Ta2VC2Si (space group I4mm) by DFT-r2SCAN -> near-Fermi-level density of states (DOS, window half-width ≈ 0.2 eV) 0.346 states/eV per atom, orientationally averaged unscreened plasma frequency 2.967 eV, intraband plasma frequency ωp (E ∥ ab) 3.596 eV, intraband plasma frequency ωp (E ∥ c) 0.744 eV, ρ × λ (directional average) 24.89 10⁻¹⁶ Ω m², ρλ figure of merit for basal-plane transport 17.23 10⁻¹⁶ Ω m²
Pt4Pd4Zr (space group Cm) by DFT-HSE06 -> formation energy -0.59 eV/atom
Mo2BGe (space group P6_3/mmc) by PET-OMat-S (machine-learned potential) -> polycrystalline shear modulus in the Voigt-Reuss-Hill approximation 97.21 GPa, E_Hill 251.2 GPa, elastic tensor component C11 286.9 GPa, elastic tensor component C12 132.1 GPa, elastic tensor component C13 167.0 GPa, elastic tensor component C33 315.6 GPa
WAs2 (space group C2/m), +3% uniaxial strain along [010] by OFR2 -> atomic volume 17.1 Å³ per atom
Sr2OI2 (space group Ibam), -1% biaxial strain in the (100) plane by SCAN+rVV10 -> calculated E_gap 3.65 eV
delafossite CuScO2 (space group R-3m) by DD-PBE0 -> calculated E_gap 3.63 eV [measured: optical gap 3.88 eV (3-layer polytype, powder, UV-vis absorption spectra)]
Ti2ZrHfS8 (space group P3m1), -3% uniaxial strain along [11-20], other dimensions held by DFT (LDA) -> E_strained − E_unstrained 8.438 meV per atom, uniaxial stress (tension positive) -4.756 GPa
AlAsO4 (space group I-4) by DFT-PBEsol (remark: doubtful: two programs disagree under PBEsol) -> mean κ_lat (T = 300 K) 7.719 W/(m K), κph(300 K) perpendicular to the c axis 8.662 W/(m K), c-axis κ_lat at 300 K 5.831 W/(m K), direction-averaged lattice contribution to the thermal conductivity at 300 K with every element isotopically pure 7.721 W/(m K)